DFT results

formula & space group & theory & theoretical band gap [eV] & experiment \\
\hline
Bi$_2$GeO$_8$W & #2 & HSE06 & 3.44 & - \\
BLu$_{12}$O$_{42}$PZr$_{10}$ & #8 & HSE06 & 5.00 & - \\
CaIn$_2$S$_4$ (calcium indium sulfide) & #66 & HSE06 & 3.13 & CaIn2S4 (Fd-3m): band gap 1.98 eV \\
tetragonal perovskite O$_3$SnTi & - & HSE06 & 2.13 & O3SnTi (R-3): band gap 1.82 eV (powder, diffuse reflectance) \\
Ga$_2$Mg$_6$O$_9$ & #162 & HSE06 & 5.69 & - \\
emplectite (BiCuS$_2$) & - & HSE06 & 1.30 & band gap 1.65 eV (approximate value) \\
Sr$_2$Ta$_2$O$_7$ (strontium pyrotantalate) & #63 & HSE06 & 4.50 & band gap 4.55 eV (powder) \\
Ac$_2$AuRb$_3$S$_4$ & #11 & HSE06 & 1.37 & - \\
F$_4$ORbSb & #11 & r²SCAN+rVV10 & 4.41 & - \\
Al$_3$CoO$_6$ & #146 & r²SCAN & 2.43 & - \\
CsGa$_3$Te$_4$ & #10 & r²SCAN+rVV10 & 0.89 & - \\
beta-yttrium disilicate & #12 & r²SCAN & 5.44 & - \\
Ga2TeS & Pnnm & HSE06 & 1.37 & - \\
AsSeZr & #71 & r²SCAN & 0.00 & - \\
gahnite (zinc aluminate) & - & G0W0 with spin-orbit coupling & 7.20 & - \\
ordered AlSb$_{0.2}$As$_{0.8}$ & #82 & HSE06 & 1.96 & - \\